First-principles data

With PBEsol+U, we obtain for the (0001) facet of HoOF (holmium oxyfluoride) [R-3m] (12.5 Å thick layer) a magnetic moment per atom of 1.33 Bohr magnetons per atom.
Calculations on Cu3CaSi3GeO12 [R-3] with HSE yield a magnetic moment per atom of 0.15 Bohr magnetons per atom.
With LDA, we obtain for the (101) surface of FeIn2Se4 [I-42m] (5.1 Å film) a magnetic moment per atom of 0.57 Bohr magnetons per atom.
With TASK, we obtain for a nanosheet of CoSeBr [Pmmn] (thickness 1 layer) a magnetic moment per atom of 0.04 Bohr magnetons per atom.
With r²SCAN, we obtain for the (100) surface of Rb3NiO2 [P42/mnm] (6.2 Å film) (remark: doubtful) a magnetic moment per atom of 0.27 Bohr magnetons per atom.
With r²SCAN, we obtain for Ni4Pt2Co [C2/m] a magnetic moment per atom of 0.79 Bohr magnetons per atom.
With r2SCAN-L, we obtain for TbB12 (terbium dodecaboride) [Fm-3m] a magnetic moment per atom of 0.43 Bohr magnetons per atom.
With GGA-PBEsol, we obtain for CoPt2Cu4 [Immm] a magnetic moment per atom of 0.29 Bohr magnetons per atom.
Calculations on a (100)-oriented film of NiPd3Fe2 (~12 Å thick ({112} of the parent tetragonal lattice), outermost Fe replaced by Co) with BLYP yield a magnetic moment per atom of 1.19 Bohr magnetons per atom.
Calculations on the (001) orthorhombic bismuth manganite surface (10.8 Å thick layer) with HSE yield a magnetic moment per atom of 0.80 Bohr magnetons per atom.
With MS0, we obtain for the (001) NiRh4 surface [Immm] (6.6 Å thick layer) (remark: doubtful) a magnetic moment per atom of 0.68 Bohr magnetons per atom.
With r²SCAN, we obtain for the (100) CrNa2KO4 surface [I-42m] (14.4 Å thick layer) a magnetic moment per atom of 0.12 Bohr magnetons per atom.
Calculations on the (100) AlNi7 surface [I4/mmm] (5.2 Å thick layer) with GGA-PBEsol yield a magnetic moment per atom of 0.42 Bohr magnetons per atom.
Experimentally, PtCo (CuAu type, P4/mmm) has a saturation moment per atom of 1 μB (0 K, ordered state). With BEEF-vdW, we obtain for PtCo [P-3m1] a magnetic moment per atom of 1.05 Bohr magnetons per atom.
With LDA, we obtain for the (100) Ga2Co2Sr surface [I4/mmm] (8.3 Å thick layer) a magnetic moment per atom of 0.28 Bohr magnetons per atom.
In experiments on FePt (P4/mmm), the net moment is 1.7 μB/atom. Calculations on FePt (iron platinum) [C2/m] with r²SCAN yield a magnetic moment per atom of 1.75 Bohr magnetons per atom.
Calculations on PtVS4 [C2/m] with r2SCAN+rVV10 yield a magnetic moment per atom of 0.17 Bohr magnetons per atom.
Calculations on In2Ti3 [R-3m] with r²SCAN yield a magnetic moment per atom of 0.33 Bohr magnetons per atom.
Calculations on the (110) SnMn2Sr2O8 surface [C2/m] (10.4 Å thick layer) with GGA-PBEsol yield a magnetic moment per atom of 0.46 Bohr magnetons per atom.
Calculations on the (11-20) Cu2AgCo surface [R3m] (5.2 Å thick layer) with HSE yield a magnetic moment per atom of 0.51 Bohr magnetons per atom.
With HSE, we obtain for the (110) Ga5VTi4 surface [P4/mmm] (3.9 Å thick layer) a magnetic moment per atom of 0.61 Bohr magnetons per atom.
With GGA-PBEsol, we obtain for the (100) surface of UAs2 [P4/nmm] (3.9 Å film) a magnetic moment per atom of 0.00 Bohr magnetons per atom.
Calculations on a (10-10)-oriented film of CuNi2Co2 (~8 Å thick, indexed on the ordered crystal's axes) with HSE yield a magnetic moment per atom of 1.08 Bohr magnetons per atom.
With r²SCAN, we obtain for the (100) Co5Nb surface [Cmmm] (3.6 Å thick layer) a magnetic moment per atom of 1.26 Bohr magnetons per atom.
Calculations on a (001)-oriented film of MoTa4 (~8 Å slab cut parallel to {100} of the cubic parent structure, with Zr occupying the outermost Ta sites) with r²SCAN (remark: doubtful: a missing or small moment may come from starting with too little spin, or none) yield a magnetic moment per atom of 0.00 Bohr magnetons per atom.
With r²SCAN, we obtain for Ni3CoLa4O10 [P-1] a magnetic moment per atom of 0.28 Bohr magnetons per atom.
Calculations on a (101)-oriented film of Al4Cr (~12 Å thick ({215} of the parent tetragonal lattice), outermost Al replaced by Au) with HSE yield a magnetic moment per atom of 0.61 Bohr magnetons per atom.
Calculations on the (001) AuNi surface [P4/nmm] (6.9 Å thick layer) with LDA yield a magnetic moment per atom of 0.27 Bohr magnetons per atom.
Calculations on the (110) surface of TaRuCoGa [F-43m] (6.4 Å film) with r²SCAN yield a magnetic moment per atom of 0.24 Bohr magnetons per atom.
With r2SCAN+D3(BJ), we obtain for a sheet of CuV2F12 [P-1] (1 layer) a magnetic moment per atom of 0.07 Bohr magnetons per atom.
Calculations on CsMnBiCl6 [P312] with AM05 yield a magnetic moment per atom of 0.56 Bohr magnetons per atom.
With HISS, we obtain for the (001) Pd5Pt2Fe2 surface [C2/m] (7.8 Å thick layer) a magnetic moment per atom of 1.08 Bohr magnetons per atom.